DFT results

## +1.5% strained, functionalized Si surface made up of Cl-Si-Si-CH3 dimers
Quantum ESPRESSO (PBE, equivalent core) results
2p core-level shift (CLS) of the left silicon atom: 0.70 eV
right-atom Si 2p core level shift: 0.22 eV

## Ca3AsN in Im-3, ion: Ca, by: vacancy, directions: 1
r2SCAN (on a learned potential's structures, which DFT didn't relax again where its forces were small, with any size correction from that potential's own relaxations) results
Em(V_Ca): 0.45 eV

## PrMg2 in Fd-3m, No. 227, H interstitial defect
GGA-PBE results
remark: 4f moments left out
binding energy Eb of one inserted H atom: 0.40 eV
ΔV on adding one H atom: 3.4 Å³
Δμ_tot of the cell upon incorporation of a single H atom: 0.00 μ_B

## Ca2TiS4 in Cmm2, No. 35
r²SCAN results
formation energy with respect to competing phases: 51 meV atom⁻¹

## 10^18.56 cm⁻³ Na-doped SnSe from growth at 300 °C and anion share 1
HSE (33% exact exchange) defect energies in mass action results
remark: in holes, at the solubility limit
log10 of the doping limit in cm⁻³: 18.76

## Au Σ5(310) GB + Ge + Y
Our DFT code (PBE) results
separation work: 1.56 J/m²
average segregation energy: -0.521 eV per solute
excess volume per GB area ΔV/A: 1.77 angstrom

## AlHF2 in Cc, No. 9
r²SCAN results
net magnetic moment μ: 0.00 μ_B/atom

## zinc-blende AlSb (110) surface
HSE06, with the vacuum from r2SCAN+rVV10 results
HSE06 ionization potential: 5.17 eV
depth of the HSE06 conduction band minimum below the vacuum level: 3.46 eV
experiment: ionisation energy 5.22 eV (single crystal, (110) face, 2e+17 carriers per cm³, 300 K, p-type, photoemission threshold), electron affinity 3.6 eV ((110) face, photoelectric threshold minus the band gap)

## K2Pd3Ge in R-3m, No. 166
r²SCAN results
volume per atom: 19.8 Å3/atom

## BaRh2 in Fd-3m, (211) surface
GGA-PBE results
E_vac − EF: 3.01 eV

## SnMo6S8 Chevrel phase
r²SCAN results
net magnetic moment μ: 0.00 μ_B/atom

## Y2Ni2Br in P6_3/mmc, No. 194
a learned potential, on slabs that it relaxed and DFT didn't results
average surface energy of the equilibrium crystal shape from slabs relaxed with a machine-learned potential rather than DFT: 0.77 J/m²
Wulff area fraction of the main facet family from slabs relaxed with a machine-learning potential but not with DFT: 53 %
equilibrium crystal shape (ECS) flatness (slabs relaxed by ML potential, not DFT): 2.55
Wulff shape elongation (MLIP-relaxed slabs, no DFT relaxation): 1
ECS sphericity from MLFF-relaxed slabs without DFT relaxation: 0.81